[GLLB-SC] theta-alumina: theoretical energy gap = 8.03 eV [experimental value: band gap = 7.4 eV (θ)]
[r²SCAN] RuGeS (Pmn21), Mn substituting for Ru, 12.5% Mn: theoretical maximum gap around the Fermi energy = 0.277 eV, theoretical energy gap between occupied and unoccupied states = 0.277 eV
[SevenNet-0 (machine-learned potential)] Sn2GeZnO4 (Pm) (remark: doubtful: it includes the strain energy of another functional's geometry): E_form = -1.22 eV per atom
[PBE] alpha-germanium selenide, ultrathin sheet, 3-layer-thick film: theoretical energy gap = 0.91 eV [experimental value: GeSe (Pnma): band gap = 1.26 eV (nanostructure, 4 layers, diffuse reflectance)]
[PBE] LaY(101̄0) surface (R3̄m), 5.3 Å thick: vacuum work function = 3.11 eV
[PBE] TiW (P21/m): theoretical energy gap = 0.00 eV
[MACE-MPA-0 (machine-learned potential)] Al₄TaNb₃O₁₆ (Immm): E_form = -2.91 eV per atom
[PBE+D3] Sb₂SSeI₂ (Pmn2₁), neutral S-on-Sb antisite (3-fold site), supercell size: 24 atoms: max. atomic spin moment ms = 0.306 Bohr magnetons
[PBE] NiGe (Pmmn): lattice parameter a = 3.288 Å, b lattice parameter = 3.344 Å, lattice parameter c = 4.863 Å, density ρ = 8.158 g/cm^3, average distance from each atom to its closest neighbor = 2.382 Å, closest atom–atom distance = 2.382 Å
[LDA] PdAg₃(100) surface (I4/mmm), 4.1 Å thick (remark: doubtful): electronic density of states near the Fermi level (within about 0.2 eV) = 0.442 states/eV per atom
[r²SCAN] CaC2-type lutetium dicarbide(100) surface, 8.8 Å thick: vacuum work function = 3.29 eV
[PBEsol] CoNiB (Fmmm): lattice parameter a = 4.152 Å, b lattice parameter = 6.935 Å, lattice parameter c = 6.987 Å, density ρ = 8.481 g/cm^3, average distance from each atom to its closest neighbor = 2.097 Å, closest atom–atom distance = 2.076 Å
[LDA] MoAl5 (P6322): electronic density of states near the Fermi level (within about 0.4 eV) = 0.206 states/eV per atom
[PBEsol+D3(BJ)] Ga₄TeSe₂S (P3m1), neutral Ga self-interstitial, 32-atom simulation cell, with respect to the elemental phases (remark: doubtful: it includes the strain energy of another functional's geometry): E_f = 0.91 eV
[PBEsol] ZnSnO₃ (zinc metastannate) (C2/m), (001) slab, 5.9 Å thick: conduction band minimum below the vacuum level = 5.67 eV
[PET-OMat-S (machine-learned potential)] TaNb₂N₃(101̄0) surface (P6̄2m), 8.9 Å thick: surface energy = 2.27 J/m2
[r²SCAN] Al₅SbP₂As₂ (P1): directionally averaged hole effective mass (harmonic mean) = 0.419 m₀
[PBE0] Cu2InGaO4 (P-3m1), Pb substituting for Ga, 1 in 4 (remark: doubtful): total spin moment ms of the cell = 0.500 Bohr magnetons, max. atomic spin moment ms = 0.127 Bohr magnetons
[r²SCAN+rVV10] 2H-tungsten disulfide, substitutional As on the S site, +2.4% biaxial strain in the (0001) plane, 1/16 doping (remark: doubtful: it includes the strain energy of another functional's geometry): substitutional energy = 2.11 eV
[PBE] wurtzite AlN (P63mc), P substituting for N, 1 in 18: lattice parameter a = 3.169 Å, lattice parameter c = 5.091 Å, ⟨dNN⟩ (dopant site, 4-fold coordination) = 2.212 Å, change in cell volume per atom = 4.140 %
[PET-MAD-S 1.6 (machine-learned potential)] RuTeSe(010) surface (Pmn2₁), 6.2 Å thick: surface energy = 0.96 J/m2
[SevenNet-0 (machine-learned potential)] InGaO3 (Cm), neutral In vacancy (4-fold site), 30-atom cell, from the pure elements: E_f = 7.48 eV
[PBEsol] Li₄SiCPN₃ (Amm2) (remark: doubtful: the cell and its end members may not have kept one structure): formation energy referenced to the Amm2 phases of Li₄C₂PN₃ and Li₄Si₂PN₃ = 21.00 meV/atom
[PBE0@PBE] LiSbO₂ (P4mm), ultrathin sheet, 2-layer-thick film (remark: doubtful): valence band maximum below the vacuum level = 6.16 eV
[PBEsol] PbSiGe₂ (P4̄m2): electronic density of states near the Fermi level (within about 0.4 eV) = 0.135 states/eV per atom
[WC] Li₂AgIn (F4̄3m): electronic density of states near the Fermi level (within about 0.4 eV) = 0.334 states/eV per atom
[r²SCAN] Ta₂N (ditantalum nitride) (P3̄m1), (101̄0) slab, 10.8 Å thick: vacuum work function = 4.11 eV
[revTPSS] CoBi₂SnO₆ (R3): max. atomic spin moment ms = 2.557 Bohr magnetons
[PBE] Ta₂O₅ (tantalum pentoxide) (Pmmn), (100) slab, 7.7 Å thick: conduction band minimum below the vacuum level = 4.03 eV [experimental value: Ta2O5 (phase not stated): electron affinity = 3.3 eV]
[PBEsol] Hf2ZrSe6, sheet: valence band maximum below the vacuum level = 5.48 eV
[PBE] ordered HgS₀.₅Se₀.₅(010) surface (Cm), 8.5 Å thick: theoretical energy gap = 0.94 eV
[HSE06+D3(BJ)-ATM] ilmenite-type zinc metatitanate: theoretical energy gap = 4.78 eV [experimental value: band gap = 3.1 eV]